TM gives Cd$_5$Hg$_2$Se$_7$ (R3m) a calculated E$_g$ (direct) of 0.145 eV.

PBEsol predicts that Ag$_2$F$_6$Tc (P-3m1) has a V/N of 12.6 Å³/atom.

PBEsol predicts that Mn$_4$MoTi (F-43m) (remark: without LO-TO splitting) has an ω$_{max}$(Γ) of 372 1/cm.

HSE06 gives Fr2KAlCl6 (No. 225) a ΔE$_f$ of -1.93 eV atom⁻¹.

r2SCAN gives AlBaCuZn (R3m) a ΔE$_f$ of -0.25 eV atom⁻¹.

optB88-vdW predicts that C$_6$H$_{11}$AuCl$_2$S$_3$ (P2$_1$2$_1$2$_1$) has a V/N of 12.3 Å³/atom. Measurements on C6H11AuCl2S3 (P212121) find a volume of 12.47 Å³/atom (173 K, diffraction).

HSE06 gives Al$_5$AsIn$_2$P$_6$ (R3m) (under biaxial strain of +0.75% in the (11-20) plane) a V/N of 22.4 Å³/atom.

PET-MAD-S 1.6 (machine-learned potential) predicts that Se$_2$Sn$_3$Te$_4$Zn$_3$ (C2/m) (remark: doubtful: it relaxed to a cell whose proportions differ from the given one's by over 8%; without LO-TO splitting) has an ω$_{max}$(Γ) of 185 1/cm.

r2SCAN+D3(BJ) predicts that montroydite (mercury(II) oxide) (Pnma) (-1.5% [100] uniaxial strain) has a strain energy per atom of 1.051 meV/atom and a uniaxial stress σ (positive in tension) of -1.345 GPa.

PBEsol+D3(BJ) predicts that C$_{10}$H$_8$ (naphthalene) (P2$_1$/c) (remark: doubtful: it includes the strain energy of another functional's geometry) has a ΔE$_f$ of 0.00 eV atom⁻¹. When it is measured, the formation enthalpy is 78.53 kJ/mol (298.15 K, combustion calorimetry).

r2SCAN+rVV10 predicts that NbReSTe3 (No. 156) has a calculated band gap E$_g$ of 0.00 eV.

r2SCAN gives Ga$_2$Mn$_2$SiY$_2$ (C2/m) a V/N of 18.3 Å³/atom.